Simulation summary

Calculations on GaSbNAs (space group Pmn2_1, #31) with r²SCAN yield a formation energy per atom of 0.20 eV per atom.
With r²SCAN, we obtain for KSrCO3F (space group P-6m2, #187) (-3% (0001) biaxial strain, out-of-plane dimension fixed) a nearest-neighbor distance averaged over all atoms of 1.823 Å, a smallest first-neighbour distance of potassium of 2.878 Å and a longest K bond length in the first coordination shell of 2.941 Å.
Calculations on SnGeSi2O8 (space group C2/m, #12) with HSE yield a theoretical min. direct gap of 4.684 eV.
With mBJ, we obtain for CsInS2 (space group I-4m2) an electron effective mass of 0.36 m_0.
With HSE, we obtain for FeIr2Al3 (space group P4/mmm) a theoretical energy gap of 0.00 eV.
Experiment gives unstrained Bi4Se3 (R-3m) a volume of 30.08 Å³/atom (diffraction). Calculations on laitakarite (Bi4Se3) (uniaxial [1-100] strain of -1.5%) with GFN1-xTB (tight binding) yield a volume per atom of 27.4 Å³/atom.
With r²SCAN, we obtain for AlBiSe2 (space group C2/c, #15) (with the lattice vectors of AlBiS2) a nearest-neighbor distance averaged over all atoms of 2.516 Å and a mean bond length between the Se site and its 3 nearest neighbours of 2.448 Å.
With r²SCAN, we obtain for TaW4 (space group R-3m, #166) ((11-20) biaxial strain, ε = -1%) a lattice parameter along the a axis of 4.488 Å, a lattice parameter c of 13.69 Å, a ρ of 18.94 g/cm^3, a nearest-neighbor distance averaged over all atoms of 2.719 Å, a smallest first-neighbour distance of tantalum of 2.742 Å and a longest Ta bond length in the first coordination shell of 2.775 Å.
With BEEF-vdW, we obtain for SrSi (space group R-3m, #166) (with the lattice vectors of SrAl) a theoretical energy gap of 0.00 eV.
Calculations on BaSr2ZnSi2O8 (space group P-3m1, #164) with GGA-PBEsol yield a formation energy per atom of -2.85 eV per atom.
With LDA, we obtain for Ti2PtCuIn2 (space group P-6m2, #187) a volume per atom of 16.2 Å³/atom.
Calculations on BaNb2O6 (space group P4/mmm, #123) with GGA-PBEsol yield a formation energy per atom of -2.88 eV per atom.
Calculations on Ba2AlNbO6 (space group Fm-3m) with HSE yield a theoretical energy gap of 4.50 eV.
With HSE, we obtain for GeSi5C2 (space group Amm2, #38) a density of states within about 0.2 eV of the Fermi energy of 0.040 states/eV per atom.
With PET-OMAD-S (machine-learned potential), we obtain for Ti2TaAu (space group Ama2, #40) a formation energy per atom of -0.32 eV per atom.
With HSE, we obtain for Ca2SnF8 (space group C2/m, #12) (with the lattice vectors of Sr2SnF8) a lowest optical-branch frequency at the BZ center (negative for an imaginary mode) of 79.13 cm^-1.
Calculations on VTaP2 (space group P-3m1, #164) with GGA-PBEsol (remark: doubtful) yield an intraband plasma energy for polarisation parallel to the c axis of 3.163 eV.
Calculations on perovskite MgGeO3 (space group Pnma, #62) with GGA-PBEsol (remark: doubtful) yield a hole conductivity effective mass (directional harmonic mean) of 1.526 m_0.
With HSE, we obtain for YbNi4Zn (space group F-43m, #216) (with the lattice vectors of YbNi4Au) a largest local magnetic moment (spin contribution) of 0.591 μB.
With AM05, we obtain for TiNbFe (space group Imma) a density of states within about 0.2 eV of the Fermi energy of 0.956 states/eV per atom.
With PET-MAD-S 1.6 (machine-learned potential), we obtain for Sc2AlN3 (space group C2/m, #12) (+2.25% [010]/[100] shear strain) a lowest optical-branch frequency at the BZ center (negative for an imaginary mode) of 83.88 cm^-1.
With rev-vdW-DF2, we obtain for ZrRh2Ag (space group P4/mmm, #123) a formation energy per atom of -0.46 eV per atom.
Calculations on CClN (space group Pmmn, #59) (under 6 GPa pressure) with SCAN yield a theoretical energy gap of 5.26 eV.
With HISS, we obtain for Nb3Fe (space group Fm-3m, #225) (with the lattice vectors of Nb3Ru) a lowest optical-branch frequency at the BZ center (negative for an imaginary mode) of 94.82 cm^-1.
Calculations on HfZr5N6 (space group P-6m2, #187) with PET-MAD-S 1.6 (machine-learned potential) yield a volume per atom of 11.9 Å³/atom.
Calculations on Zr2WSi6 (space group C222, #21) with r²SCAN yield a volume per atom of 15.4 Å³/atom.
Calculations on Pb4CGe3 (space group P-4m2, #115) (+3% (001) biaxial strain, out-of-plane dimension fixed) with rev-vdW-DF2 yield a theoretical energy gap of 0.00 eV.
Calculations on Ga4PBiSb2 (space group Pmm2, #25) with r²SCAN yield a lowest optical-branch frequency at the BZ center (negative for an imaginary mode) of 42.14 cm^-1.
Calculations on CdPbC4N4S4 (space group C2, #5) with HSE yield a mean bond length between the Cd site and its 4 nearest neighbours of 2.432 Å.
Calculations on Sr3CaPt4Ga2 (space group C2) with WC yield a density of states within about 0.4 eV of the Fermi energy of 0.444 states/eV per atom.
As measured, unstrained CoSbS (Pbca) has a band gap of 0.62 eV (single crystal, 10 K, absorption edge in optical conductivity). With HSE12s, we obtain for CoSbS (space group Pmn2_1, #31) (with the lattice vectors of CoAsS) (remark: doubtful) a theoretical energy gap of 0.81 eV.
With evGW0@r²SCAN, we obtain for In4Ga2P3As3 (space group P3m1, #156) (under 1 GPa pressure) a theoretical energy gap of 0.93 eV.